{"formula": "InGaAl2Sb4", "sg": "Cm", "case": "(010) surface, 11.0 Å film", "xc": "GGA-PBEsol", "ionization potential [eV]": 4.71}
{"formula": "Ta3Ge4Si2(001) slab", "sg": "C222", "case": "slab thickness = 13.3 Å", "xc": "r²SCAN", "work function [eV]": 4.35}
{"formula": "Pd7Se2(010) slab", "sg": "P2_1/c", "case": "slab thickness = 5.3 Å", "xc": "r²SCAN", "work function [eV]": 4.72}
{"formula": "InGaSSe", "sg": "R3m", "case": "two-dimensional crystal, 1 ML", "xc": "rSCAN", "remark": "doubtful", "ionization potential [eV]": 6.68}
{"formula": "heptascandium decachloride", "sg": "C2/m", "case": "P at the Cl position (P_Cl) (site 2 of 5), 1 in every 20 substituted", "xc": "GGA-PBEsol", "substitution energy [eV]": 2.65}
{"formula": "ordered Ta0.8Nb0.2C", "sg": "R-3m", "xc": "PET-OMAD-S (machine-learned potential)", "shear modulus (Hill average) [GPa]": 151.7, "Young's modulus (Hill average) [GPa]": 389.3, "elastic constant C11 [GPa]": 493.7, "elastic constant C12 [GPa]": 179.5, "elastic constant C13 [GPa]": 228.3, "elastic constant C33 [GPa]": 438.1}
{"formula": "CuAu-type NiPt(101) slab", "case": "slab thickness = 8.7 Å", "xc": "GGA-PBE", "magnetic moment [μB/atom]": 0.55}
{"formula": "lithium niobate-type TiFeO3", "experiment": "TiFeO3 (R-3): ordered moment = 4 μB (for Fe, approximate, neutron diffraction)", "xc": "GGA-PBE", "largest spin moment on one atom [μB]": 3.285}
{"formula": "GaAlO3(11-20) slab", "sg": "R-3", "case": "slab thickness = 9.8 Å", "xc": "MS2", "electron affinity [eV]": 4.64}
{"formula": "titanium monohydride", "sg": "Fm-3m", "xc": "rSCAN", "density of states within about 0.4 eV of the Fermi level [states/eV per atom]": 0.763}
{"formula": "zinc-blende GaP", "sg": "F-43m", "case": "(110) surface, 3.8 Å film", "experiment": "electron affinity = 3.74 eV ((110) face, photoemission ionisation energy less the band gap)", "xc": "PBE+D4", "electron affinity [eV]": 3.73}
{"formula": "cadmium oxide", "sg": "Fm-3m", "case": "In at the Cd position (In_Cd), 6.25% In doping", "xc": "r²SCAN", "lattice constant a [Å]": 4.732, "mean distance from the doped site to its 6 nearest neighbours [Å]": 2.237, "change in volume per atom [%]": 0.453}
{"formula": "ordered Mg0.25Zn0.75O", "sg": "Pm-3m", "xc": "HSE", "remark": "doubtful: it includes the strain energy of another functional's geometry", "energy of mixing from MgO and ZnO in the Fm-3m structure [meV/atom]": -2.676}
{"formula": "open-framework silicon (Si24)", "experiment": "a = 3.818, b = 10.692, c = 12.637 Å (powder X-ray diffraction, on the paper's own axes), density = 2.163 g/cm³ (Si24)", "xc": "GGA-PBE", "lattice constant a [Å]": 3.853, "lattice constant b [Å]": 10.75, "lattice constant c [Å]": 12.75, "density [g/cm³]": 2.120, "mean distance to the nearest neighbour [Å]": 2.353, "shortest distance between two atoms other than H [Å]": 2.348}
{"formula": "V6Bi3Sb", "sg": "R3m", "xc": "r²SCAN", "density [g/cm³]": 9.370, "mean distance to the nearest neighbour [Å]": 2.683, "lattice constant a [Å]": 5.632, "lattice constant c [Å]": 20.41, "mean distance from Sb to its 6 nearest neighbours [Å]": 2.808, "mean distance from Bi to its 6 nearest neighbours [Å]": 2.827}
{"formula": "IrCoCuAl3", "sg": "P4mm", "case": "neutral Co-on-Al antisite (Co_Al) (next to 6 Al, 4 Co and 4 Ir), 24-atom supercell", "xc": "r²SCAN", "mean outward shift of the defect site's first shell of neighbours [Å]": -0.005, "largest shift of a host atom [Å]": 0.044}